Formula  Symmetry  Case  Theory  Remark  Result  experiment
NbTi3ZrN5  R3m, No. 160  neutral Ti vacancy defect (Vac_Ti) (site 3 of 3), 40-atom cell  r²SCAN  doubtful: the cells may differ in a second way, such as a distortion that only some of them made, so their differences needn't come from the stated change  displacement d_max of the most displaced host atom 0.152 angstrom  -
Mg2NiIn8  P4/mmm  neutral C interstitial, 33-atom cell  PBEsol  -  average DOS within approximately ±0.4 eV of the Fermi level 0.417 states/eV per atom  -
Ga9Sr5  R-3m, No. 166  Y atom occupying a Sr lattice site (Y_Sr) (16-fold site), 1 in 10  MACE-MPA-0 (machine-learned potential)  -  substitution energy -0.14 eV  -
Ca3Zn2Ga  P4/mmm  -  PBEsol  -  elastic tensor component C33 64.79 GPa; elastic tensor component C44 38.95 GPa; VRH Poisson's ratio 0.220; longitudinal wave speed cL in a polycrystal 4.466 km/s; shear sound speed (polycrystalline) 2.675 km/s; θD from elastic constants 307.2 K  -
Cu4TiHf2Si4  Immm, No. 71  -  r²SCAN  -  average DOS within approximately ±0.4 eV of the Fermi level 0.408 states/eV per atom; formation energy referenced to the Immm phases of Hf3Cu4Si4 and Ti3Cu4Si4 9.202 meV per atom  -
AlV2N  R-3m, No. 166  (11-20) surface, 4.3 Å film  PBEsol  -  average DOS within approximately ±0.2 eV of the Fermi level 1.000 states/eV per atom  -
AgCaSb  Pnma, No. 62  (010) surface, 6.8 Å film  HSE12  doubtful: it includes the strain energy of another functional's geometry  specific surface energy 0.76 J m-2  -
PtHf6Te2  P-62m, No. 189  (10-10) surface, 6.6 Å film  r²SCAN  -  average DOS within approximately ±0.2 eV of the Fermi level 1.073 states/eV per atom  -
Ga3PAs2  C222_1, No. 20  (110) surface, 5.3 Å film  PBEsol  doubtful: the cells may differ in a second way, such as a distortion that only some of them made, so their differences needn't come from the stated change  specific surface energy 0.90 J m-2  -
Mo3VSe8  Pmm2  S substituting for Se (site 2 of 4), 12.5% S  HSE03  -  average DOS within approximately ±0.4 eV of the Fermi level 0.278 states/eV per atom  -
Al4Ni2RhIr  R-3m, No. 166  (11-20) surface, 6.2 Å film  HSE06  -  calculated band gap Eg 0.00 eV  -
RhMgSb  F-43m, No. 216  (110) surface, 8.7 Å film  HISS  -  work function 4.23 eV  -
InGeTe3  R-3  -  r²SCAN+D3(BJ)  -  calculated Eg^dir 1.022 eV  -
ordered WS1.4Se0.6  Cm, No. 8  -  HSE06+D3(BJ)  -  calculated Eg^dir 2.229 eV; harmonic mean of the directional hole effective masses 0.653 m0  WS1.4Se0.6 (alloy, P63/mmc): optical gap = 1.81 eV (1 layer, micro-photoluminescence peak); WS1.4Se0.6 (hexagonal monolayer, P63/mmc): hole mass = 0.5 m_e (monolayer, nano-ARPES)
Cr5V3  P4/mmm, No. 123  (110) surface, 10.1 Å film  LDA  -  average DOS within approximately ±0.2 eV of the Fermi level 0.932 states/eV per atom  -
L12 SnPd3  -  Bi atom occupying a Pd lattice site (Bi_Pd), 1 in 24  r²SCAN  -  length of lattice vector a 4.039 angstrom; doped-site bond distance d_avg, averaged over the 12 nearest neighbours 2.935 angstrom; atomic volume change ΔΩ/Ω0 2.772 %  -
ordered WSe1.5Te0.5  P-6m2, No. 187  neutral W vacancy defect (Vac_W) (site 1 of 3), 36-atom cell  revTPSS  doubtful  net magnetic moment of the simulation cell (spin only) 0.071 Bohr magnetons; largest local magnetic moment (spin contribution) 0.014 Bohr magnetons  -
Pb5Cd2Se2Te5  Cm  P substituting for Te (site 2 of 5), 1 in 15  MACE-MPA-0 (machine-learned potential)  -  substitution energy 1.21 eV  -
SnLiBr3  Cmc2_1, No. 36  2D sheet, 1 layer  HSE06  -  electron affinity χ 3.37 eV  -
Sr2Bi2O5  Pnma  Ti substituting for Bi (site 2 of 2), 1 in 8  HSE06  doubtful  calculated largest energy gap near the Fermi level 1.651 eV  -
CoZn2MgF8  P-1, No. 2  -  LDA  doubtful: it includes the strain energy of another functional's geometry  formation energy from the elements -2.60 eV atom⁻¹  -
SnC2O4  C2/c, No. 15  Ge atom occupying a Sn lattice site (Ge_Sn), 1 in 6  DSH  -  calculated largest energy gap near the Fermi level 5.179 eV; calculated electronic gap between occupied and empty levels 5.179 eV  -
InRuSc  -  slab cut parallel to the (10-10) plane, about 11 Å thick (on the ordered crystal's own axes), with Cd for the outermost In  HSE03  -  work function 3.98 eV  -
Sn3In  I4/mmm, No. 139  -  PBEsol  doubtful  average DOS within approximately ±0.4 eV of the Fermi level 0.493 states/eV per atom  -
HfNbCoGe2  C2/m  -  PET-OMat-S (machine-learned potential)  -  formation energy from the elements -0.53 eV atom⁻¹  -
Ru3Ti5  -  slab cut parallel to the (110) plane, about 9 Å thick, with Mn for the outermost Ru  SOGGA  -  average DOS within approximately ±0.2 eV of the Fermi level 0.960 states/eV per atom  -
NiCo2Ta  R-3m, No. 166  (0001) surface, 18.5 Å film  MACE-MPA-0 (machine-learned potential)  -  specific surface energy 2.71 J m-2  -
SrCsN9  C2/c, No. 15  neutral Sr vacancy defect (Vac_Sr), 44-atom cell, from the pure elements  r²SCAN  -  E_form 9.01 eV  -
ordered SrGa0.5Al3.5  P-4m2, No. 115  neutral Al vacancy defect (Vac_Al) (site 4 of 5), 40-atom cell, from the pure elements  PET-OMat-S (machine-learned potential)  -  E_form 1.14 eV  -
Cu2HgSnTe4  I-42m  Si substituting for Cu, 1 in 8  vdW-DF-C09  -  calculated electronic gap between occupied and empty levels 0.000 eV  -
Bi2HoO4Cl  P4/mmm, No. 123  -  PBEsol  -  length of lattice vector a 3.840 angstrom; c 8.841 angstrom  a = 3.849, c = 8.885 Å (diffraction)
Be2CsI5  C2, No. 5  S atom occupying an I lattice site (S_I) (site 1 of 3), 1 in 20  HSE06  -  calculated largest energy gap near the Fermi level 3.826 eV; calculated electronic gap between occupied and empty levels 1.253 eV; net magnetic moment of the simulation cell (spin only) 1 Bohr magnetons; largest local magnetic moment (spin contribution) 0.448 Bohr magnetons  -